When MgScPdIn in F-43m is calculated with rSCAN, the ΔEf is -0.60 eV/atom. When Mo2NbRu2Cu in P4mm is calculated with WC (remark: doubtful: it includes the strain energy of another functional's geometry), the ΔEf is 0.09 eV/atom. We ran DFT-LDA on Bi2Se3 in P21/m (remark: doubtful: it includes the strain energy of another functional's geometry) and found that its ΔEf is -0.34 eV/atom. In the lab, Bi2Se3 (R-3m) shows a formation enthalpy of -33.45 kcal/mol (298 K, thermochemical measurement). We ran DFT (PBEsol) on Ca2In4S5O3 in Cm and found that its ΔEf is -1.35 eV/atom. When Hf2CuB2 in Cmmm is calculated with DFT-LDA (remark: doubtful: it includes the strain energy of another functional's geometry), the ΔEf is -0.66 eV/atom. When Cu2CdGeSSe3 in Cm is calculated with BEEF-vdW, the ΔEf is -0.37 eV/atom. We ran MACE-MPA-0 (machine-learned potential) on RuPtAl2 in Pmmm and found that its ΔEf is -0.90 eV/atom. When Ti2TaCu3 in Pmmm is calculated with MACE-MPA-0 (machine-learned potential), the ΔEf is 0.00 eV/atom. When Au2GeO3 in Cc is calculated with DFT-LDA (remark: doubtful: it includes the strain energy of another functional's geometry), the ΔEf is -0.74 eV/atom. We ran r2SCAN meta-GGA on InNbO3 in R3m and found that its ΔEf is -2.17 eV/atom. When KYIn2I2Cl4 in P1 is calculated with DFT (PBEsol), the ΔEf is -1.51 eV/atom. When Sr2SeTe in P4/mmm is calculated with rev-vdW-DF2, the ΔEf is -1.95 eV/atom. When Ti3Zn6Si2Ge in C2/m is calculated with BEEF-vdW, the ΔEf is -0.27 eV/atom. When Sr3BaS4 in Cmmm is calculated with r2SCAN meta-GGA, the ΔEf is -2.44 eV/atom. When In2SeCl4 in I4/mmm is calculated with DFT-LDA, the ΔEf is -0.67 eV/atom. We ran DFT (PBEsol) on Sc6Al2NO in Fm-3m and found that its ΔEf is -1.36 eV/atom. We ran DFT-LDA on Cu3SbTe4 in I-42m and found that its ΔEf is -0.01 eV/atom. When InAlMo2O8 in P-3m1 is calculated with r2SCAN meta-GGA, the ΔEf is -2.21 eV/atom. We ran r2SCAN meta-GGA on L12 Pt3Sn in Pm-3m and found that its ΔEf is -0.39 eV/atom. As measured, Pt3Sn (Pm-3m) has a formation enthalpy of -200.8 kJ/mol (298 K, direct calorimetry). When HfNbF6 in Fm-3m is calculated with DFT-LDA (remark: doubtful: a missing or small moment may come from starting with too little spin, or none), the ΔEf is -3.19 eV/atom. When Zr2NiPb in P21/m is calculated with BLYP (remark: doubtful: it includes the strain energy of another functional's geometry), the ΔEf is -0.20 eV/atom. When Hg2Zn3S5 in R3m is calculated with HSE06 hybrid DFT, the ΔEf is -0.65 eV/atom. When ZrNbZn in I4mm is calculated with N12, the ΔEf is -0.03 eV/atom. When C40 TaGe2 is calculated with DFT (PBEsol), the ΔEf is -0.32 eV/atom.